First-principles data

Task: estimate the EAM (force field) result for Pd2CuAl3 (P-3m1).
Answer: second-order elastic constant C11 94.78 GPa, second-order elastic constant C12 66.87 GPa, second-order elastic constant C13 49.63 GPa, second-order elastic constant C33 139.3 GPa and second-order elastic constant C44 -5.04 GPa

Q: What does DFT (LDA) give for orthorhombic Ca₂CdO₃ (Immm)?
A: The calculated band gap is 2.1 eV.

Experimentally, unstrained TiPt3 (Pm-3m) has a volume of 14.80 Å³/atom (diffraction).
Q: What does DFT-PBEsol give for Cu3Au-type TiPt₃ (+2% [111] uniaxial strain)?
A: The cell volume per atom is 15 Å³/atom.

Task: estimate the PET-OMat-S+D3(BJ) (machine-learned potential) result for orthorhombic InGaPAs (Pmm2) (-3.6% [001] uniaxial strain).
Answer: strain energy per atom 5.778 meV per atom and σ (uniaxial, tension positive) -2.041 GPa

Task: estimate the DFT-r2SCAN result for tetragonal KNa₂VO₄ (I4̄2m) (remark: doubtful).
Answer: hole effective mass m_h* harmonically averaged over directions 3.653 m₀

Q: What does DFT-r2SCAN give for CoPdNi4 (P3m1) (+2.4% uniaxial strain along [11-20], other dimensions held)?
A: The N(E) within ~0.2 eV of E_F is 1.166 states/eV per atom, the spin polarisation near the Fermi level is -73.23 %, the largest single-site spin moment (m_max) is 2.039 μ_B, the strain energy per atom is 6.865 meV per atom and the σ (uniaxial, tension positive) is 7.673 GPa.

Task: estimate the MACE-MPA-0 (machine-learned potential) result for monoclinic BaSiS₃ (C2/m) (remark: without LO-TO splitting).
Answer: highest optical phonon frequency at Γ 553 cm⁻¹

Task: estimate the DFT (LDA) result for orthorhombic Ti₃LiAl₂ (Cmmm).
Answer: formation energy from the elements -0.2 eV atom⁻¹

Q: What does HSE06+D3(BJ) give for monoclinic CuF₃ (C2/m) (under biaxial strain of -1.6% in the (001) plane)?
A: The net spin moment is 0.5 μ_B/atom.

Task: estimate the OFR2 result for TaNi2 (Fd-3m).
Answer: formation energy from the elements -0.2 eV atom⁻¹

Q: What does PET-OMat-S+D3(BJ) (machine-learned potential) give for hexagonal BeZn₂STe₂ (P6₃mc) (remark: without LO-TO splitting)?
A: The highest optical phonon frequency at Γ is 584 cm⁻¹.

Task: estimate the MACE-MPA-0 (machine-learned potential) result for AgMg3Zn2 (Amm2).
Answer: incompressibility 48 GPa